First-principles data

orthorhombic ordered MgSb0.5P1.5 (Cmc21, #36) by PET-OMat-S+D3(BJ) (machine-learned potential) -> compression modulus 58 GPa
Hf2ZrTiO8 (P-42m) by GGA-PBEsol -> formation enthalpy -3.5 eV per atom
stannite Cu2CdSnS4 (I-42m), +0.5% uniaxial strain along [100] by MACE-MPA-0+D3(BJ) (machine-learned potential) -> strain energy per atom 0.052 meV atom⁻¹, uniaxial stress (tension positive) 0.162 GPa
Cs2CaCd2S4 (C2/m) by HSE -> calculated bandgap energy 3.0 eV
monoclinic HfTiVSe6 (Cm, #8), +1.5% axial strain in the [010] direction by BEEF-vdW -> net magnetic moment μ 0.1 Bohr magnetons per atom
tetragonal UCoP2 (I4/mmm, #139) by GGA-PBEsol -> net magnetic moment μ 0.4 Bohr magnetons per atom
tetragonal ordered NbVSi2As1.5P0.5 (I4mm, #107) by AM05 -> D(E) averaged from about 0.4 eV below to about 0.4 eV above EF 0.285 states/eV per atom
tetragonal AgGaTe2 (silver gallium telluride) (I-42d, #122) by rSCAN (remark: doubtful: it includes the strain energy of another functional's geometry) -> formation enthalpy -0.3 eV per atom; vs lab value: formation enthalpy = -119.6 kJ/mol (298 K, EMF)
monoclinic PbCdSe2 (C2/m, #12) by OFR2 -> calculated bandgap energy 0.3 eV
FeNi4Ga3 (P4/mmm) by GGA-PBEsol -> D(E) averaged from about 0.2 eV below to about 0.2 eV above EF 0.699 states/eV per atom, spin polarization around the Fermi energy -33.02 %, highest spin moment of any atom 2.715 μ_B
triclinic C10H14FeN4O12 (P-1, #2) by rVV10 -> V/N 9 A^3/atom; vs lab value: volume = 9.23 Å³/atom (292 K, diffraction)
tetragonal TiPd2 (I4/mmm, #139) by GGA-PBEsol -> D(E) averaged from about 0.2 eV below to about 0.2 eV above EF 0.698 states/eV per atom, mean Fermi velocity ⟨vF⟩ 3.280 10⁵ m/s
monoclinic Mg2AgGaSeS3 (Cm, #8) by r²SCAN -> Debye temperature from elastic constants 278.2 K
tetragonal ordered NiWSi1.5Ge0.5 (P4mm, #99) by r²SCAN -> V/N 13 A^3/atom
VTaSiC3 (P3m1), -0.5% uniaxial strain along [1-100] by CHGNet 0.3.0 (machine-learned potential) -> V/N 12 A^3/atom
HfTaNb2S8 (C2/m), +2% biaxial strain in the (100) plane by r²SCAN -> calculated bandgap energy 0.0 eV
triclinic Y3GaSe4S2 (P1, #1) by HSE -> calculated smallest valence-to-conduction band gap at the same k-point 2.567 eV
hexagonal AlB2 (aluminum diboride) (P6/mmm, #191), +3% axial strain in the [11-20] direction by r²SCAN -> V/N 9 A^3/atom
Hg3S2Te (Cc), P1 order by GGA-PBEsol (remark: doubtful: it relaxed to a cell whose proportions differ from the given one's by over 8%) -> E − E(Imm2 ordering) -2.165 meV atom⁻¹
trigonal KLiMnCl6 (P312, #149) by r2SCAN+rVV10 -> highest spin moment of any atom 2.984 μ_B
monoclinic B2S2O9 (C2, #5) by HSE06+BSE -> lowest direct exciton binding energy 2.398 eV, lowest bright exciton energy 7.109 eV, refractive index at 589 nm including excitonic effects 1.677
Ba6IrO (P-31m) by GGA-PBEsol -> lowest q = 0 optical phonon frequency ν_opt (minus sign if imaginary) 30.89 cm-1
trigonal CuAuNiSn2 (P3m1, #156) by SG4 -> V/N 17 A^3/atom
triclinic Sn2GeTeSe3 (P1, #1) by GGA-PBEsol -> D(E) averaged from about 0.4 eV below to about 0.4 eV above EF 0.360 states/eV per atom